We ran MACE-MPA-0 (machine-learned potential) on TiNbMo4 (F-43m) and found that its modulus of rigidity (Hill average) is 72.55 GPa, its E<sub>VRH</sub> is 195.1 GPa, its elastic constant C<sub>11</sub> is 278.5 GPa, its elastic constant C<sub>12</sub> is 174.8 GPa, its elastic constant C<sub>44</sub> is 90.85 GPa and its Poisson's ratio (Voigt–Reuss–Hill average) is 0.345.

We ran DFT (PBEsol) on Ca<sub>2</sub>LaTaO<sub>6</sub> (R-3, no. 148) (+1.6% biaxial strain in the (0001) plane) and found that its static dielectric constant ε<sub>0</sub> is 30.6. Measurements on unstrained Ca(La0.5Ta0.5)O3 (alloy, perovskite, P21/c) find a static permittivity of 23 (ceramic, microwave frequency).

We ran DFT (PBEsol) on Na<sub>3</sub>InP<sub>2</sub> (Ibam, no. 72) (-1% biaxial strain in the (001) plane) and found that its volume is 24.1 Å³/atom. In experiments on unstrained Na3InP2 (P21/c), the volume is 22.15 Å³/atom (diffraction).

When RbTlS5 (Cm) is calculated with DFT (r2SCAN), the static dielectric constant ε<sub>0</sub> is 8.7.